DFT results

compound & symmetry & case & method & remark & result & expt. \\
\hline
monoclinic ordered In0.125Ga0.875P0.625As0.375 & Cm & neutral indium antisite on the arsenic site (site 2 of 3), 32-atom supercell, elemental reference states & LDA & doubtful: it includes the strain energy of another functional's geometry & E_f 1.97 eV & - \\
rhombohedral Co2AgSn4 & R-3m & (0001) surface, 9.0 Å thick layer & HISS & - & WF 4.28 eV & - \\
monoclinic TiRuO3 & P2_1/m & (001) surface, 13.4 Å thick layer & HSE06 & - & average nearest-neighbor distance ⟨d_NN⟩ 1.965 Å; vertical distance between the film's topmost and bottommost nuclei 13.22 Å; minimum nearest-neighbour distance 1.834 Å & - \\
triclinic CsGaCl3 & P-1 & (010) surface, 19.9 Å thick layer & PBEsol+D3(BJ) & - & ionization potential (IP) 5.90 eV & - \\
cubic PtAg3 & Pm-3m & - & LDA & - & density of states within about 0.4 eV of the Fermi energy 0.369 states/eV per atom & - \\
triclinic Fe5Co & P-1 & - & MEAM (force field) & - & polycrystalline shear modulus in the Voigt-Reuss-Hill approximation 82.93 GPa; Hill-averaged Young's modulus 217.0 GPa; Poisson's ratio (Hill) 0.308; polycrystalline longitudinal sound velocity 6.106 km/s; polycrystalline transverse sound velocity 3.215 km/s; Debye temperature from elastic constants 471.9 K & - \\
hexagonal Ti4C2SbP & P-6m2 & neutral antimony antisite on the phosphorus site, simulation box of 32 atoms & r2SCAN & - & average outward relaxation of the first-neighbor shell around the defect 0.138 Å; displacement d_max of the most displaced host atom 0.143 Å & - \\
Mn2Zr2CGe2 & I4/mmm & (100) surface, 3.8 Å film & HSE06 & - & calculated band gap 0.00 eV & - \\
powellite (CaMoO4) & - & titanium substituting for calcium, 1 out of 4 & r2SCAN & - & lattice parameter a 5.152 Å; cell length c 11.07 Å; average distance from the impurity site to the 8 nearest atoms 2.274 Å; per-atom volume change ΔV/V_0 -5.903 % & - \\
Ti2VCN2 & I4/mmm & - & PBEsol+DMFT & - & calculated band gap 0.00 eV & - \\
tetragonal MoGeSi & P4/nmm & - & PBEsol & - & density of states within about 0.2 eV of the Fermi energy 0.132 states/eV per atom; polycrystalline shear modulus in the Voigt-Reuss-Hill approximation 138.9 GPa; Hill-averaged Young's modulus 334.3 GPa; elastic stiffness constant C11 326.4 GPa; elastic stiffness constant C12 124.7 GPa; elastic stiffness constant C13 93.81 GPa & - \\
MgHgTe2 & Pmn21 & (100) surface, 6.9 Å film & HISS+SOC & - & ionization potential (IP) 5.82 eV & - \\
orthorhombic ordered Sc0.625Al0.375N & Pmmm & carbon substituting for nitrogen (site 5 of 5), 6.25% C-doped & HSE06 & - & calculated width of the largest electronic gap close to E_F 0.833 eV; calculated energy gap between occupied and unoccupied states 0.000 eV & - \\
monoclinic Pt5Cu & C2/m & (110) surface, 8.0 Å thick layer & r2SCAN & - & WF 5.27 eV & - \\
Ta2SnO6 & C2/c & Cr substituting for Ta, 1 in 8 & HSE06 & doubtful: it includes the strain energy of another functional's geometry & substitutional energy 5.55 eV & - \\
alpha-AgGaO2 & - & chromium substituting for gallium, 25% Cr-doped & DSH & - & calculated width of the largest electronic gap close to E_F 2.608 eV; calculated energy gap between occupied and unoccupied states 2.608 eV; total spin moment per cell 3 μB; largest single-site spin moment (m_max) 2.971 μB & undoped AgGaO2 (3-layer polytype, R-3m): band gap 2.5 eV (powder, diffuse reflectance) \\